First-principles data

crystal, functional, calculated VBM–CBM gap [eV], expt.
spinel mercury chromium selenide, AM05, 0.00, "band gap = 0.3 eV (20 K, ARPES)"